SevenNet-l3i5 (machine-learned potential) run on tetragonal ordered Si0.25Ge0.75 (P-4m2, no. 115), +1.2% biaxial strain in the (001) plane finished: strain-induced change in total energy = 2.304 meV atom⁻¹, mean biaxial stress (tension positive) = 1.332 GPa
LDA run on cubic ordered LiTa0.5Nb0.5O3 (Fm-3m, no. 225), at 5 GPa finished: calculated direct band gap = 1.970 eV
LDA run on 4Hc-tantalum diselenide (remark: doubtful: it includes the strain energy of another functional's geometry) finished: E_f = -0.8 eV/atom
PBE run on tetragonal Sc2MnS4Cl2 (I4/mmm, no. 139), +2.25% shear strain between [110] and [001] finished: total magnetic moment per atom = 0.3 Bohr magnetons per atom
PBEsol run on monoclinic HfO2 (P21/c) finished: calculated direct band gap = 3.938 eV; vs experiment: smallest direct gap = 5.61 eV (monoclinic, powder, 300 K, diffuse reflectance)
MACE-MPA-0 (machine-learned potential) run on MgLu2Ta (Fm-3m) finished: mean atomic volume = 24 Å³ per atom
PBEsol run on trigonal Cu2GaAl2 (P3m1, no. 156), at 4 GPa finished: unit-cell edge length a = 4.054 angstrom, unit-cell edge length c = 4.911 angstrom, D_calc = 5.957 g/cm3, average nearest-neighbour interatomic distance = 2.422 angstrom, min. Al–1NN distance = 2.417 angstrom, first-shell Al bond distance (max.) = 2.915 angstrom
PBEsol run on trigonal WTiN2 (P-3m1, no. 164) finished: E_f = -1.1 eV/atom
LDA run on InGaAl2O6 (Cm), -1.5% biaxial strain in the (010) plane finished: directionally averaged hole effective mass (harmonic mean) = 2.529 m_e
HSEsol run on trigonal Co2CCl2 (P-3m1, no. 164) finished: max. atomic spin moment m_s = 1.466 Bohr magnetons
PBEsol run on tetragonal FePtNi3 (I4mm, no. 107) (remark: doubtful: it includes the strain energy of another functional's geometry) finished: E_f = 0.0 eV/atom
PBE0 run on Sn4SSeTe2 (P2/m), +3% biaxial strain in the (001) plane, other dimensions held finished: calculated direct band gap = 0.663 eV
PBE run on Mo3GeSi5 (Cm) finished: average nearest-neighbor distance at the 10-coordinate Mo site = 2.640 angstrom
LDA run on trigonal ZrSi3C2Ge2 (P3m1, no. 156) finished: E_f = 0.0 eV/atom
PBE run on tetragonal ordered Mg0.5Hg0.25Zn0.25O (P4mm, no. 99) finished: mean atomic volume = 12 Å³ per atom
PBEsol run on monoclinic ordered In0.25Ga0.25Al0.5N (Cm, no. 8), +2.4% uniaxial strain along [010] finished: strain-induced change in total energy = 5.122 meV atom⁻¹, longitudinal stress in uniaxial tension (+) or compression (−) = 5.803 GPa
PBE run on VNbO4 (P21), spins alternating (001) planes finished: unit-cell edge length a = 5.598 angstrom, length of lattice vector b = 4.733 angstrom, unit-cell edge length c = 5.616 angstrom, D_calc = 5.139 g/cm3, average nearest-neighbour interatomic distance = 1.965 angstrom
rev-vdW-DF2 run on Ba2Ti2Fe2As4O (I4/mmm), +3.6% biaxial strain in the (001) plane (remark: doubtful) finished: average DOS within approximately ±0.4 eV of the Fermi level = 0.750 states/eV per atom
LAK run on trigonal ordered SnSe0.5Te1.5 (P3m1, no. 156) (remark: doubtful: it includes the strain energy of another functional's geometry) finished: E_f = 0.1 eV/atom
LAK run on tetragonal LaYSc2O6 (P4/mmm, no. 123) finished: calculated direct band gap = 3.080 eV
r2SCAN+rVV10 run on monoclinic PbMg5S2Se4 (Cm, no. 8) (remark: doubtful: it includes the strain energy of another functional's geometry) finished: E_f = -1.3 eV/atom
PBEsol run on CdZn3Se2Te2 (Pm), at 0.5 GPa finished: CBM effective mass = 0.07 m_e
PBE run on In5GaSb6 (C2/m), +2.4% shear strain between [010] and [001] finished: strain-induced change in total energy = 0.531 meV atom⁻¹, σ_shear = 0.210 GPa
PBE run on orthorhombic PtAgCuAl (Pmmm, no. 47) finished: mean atomic volume = 15 Å³ per atom
PBEsol run on orthorhombic YScAl2O6 (Imm2, no. 44) (remark: without LO-TO splitting) finished: highest phonon wavenumber at q = 0 (without LO–TO splitting) = 759 cm⁻¹
PBE+D3(BJ) run on Si2GeN4 (P21/m), -1% uniaxial strain along [010] finished: CBM effective mass = 0.44 m_e
PBE+D3(BJ) run on CdZnCl2Br2 (Cm), +1% biaxial strain in the (100) plane finished: CBM effective mass = 0.31 m_e
SevenNet-l3i5+D3(BJ) (machine-learned potential) run on monoclinic ordered Zr0.25Ti0.75O2 (P2/m, no. 10), -3% biaxial strain in the (010) plane, other dimensions held finished: strain-induced change in total energy = 30.05 meV atom⁻¹, mean biaxial stress (tension positive) = -14.18 GPa
r2SCAN run on cubic MgLaHg2 (Fm-3m, no. 225) finished: average DOS within approximately ±0.2 eV of the Fermi level = 0.439 states/eV per atom, mean Fermi speed = 7.692 10⁵ m/s
rigid-ion Morse (force field) run on rutile germanium dioxide (P42/mnm, no. 136), at 12 GPa finished: mean atomic volume = 9 Å³ per atom; vs experiment: GeO2 (P42/mnm) at ambient pressure: volume = 9.23 Å³/atom (diffraction)
HSE06@PBE run on monoclinic GeSi2 (Cm, no. 8), +2% uniaxial strain along [100] (remark: doubtful: the step to a band edge, which was taken from another method's bands, may not hold here) finished: calculated bandgap = 0.9 eV
PBEsol run on Sr2Pb2ZrSnTi2O12 (I4mm), -3% biaxial strain in the (110) plane, other dimensions held finished: average nearest-neighbour interatomic distance = 2.063 angstrom, min. Ti–1NN distance = 1.804 angstrom, first-shell Ti bond distance (max.) = 2.000 angstrom